Computed values

MgGeN2 (R-3m) by PET-MAD-S 1.6+D3(BJ) (machine-learned potential) -> elastic constant C44 149.2 GPa, Poisson's ratio (Hill average) 0.197, longitudinal speed of sound in a polycrystal 8.793 km/s, transverse speed of sound in a polycrystal 5.399 km/s, elastic Debye temperature 845.7 K
fcc platinum by PBE -> volume 15.6 Å³ per atom [experiment: volume = 15.09 Å³/atom (diffraction)]